First-principles data

As measured, Nb3Au (Pm-3n) has a volume of 17.56 Å³/atom (diffraction). LDA gives A15 Nb3Au a V/N of 16.9 A^3/atom. HSE06 gives NiAu2In [P4/mmm] (on the lattice of PdAu2In) a magnetic moment per atom of 0.07 μB/atom.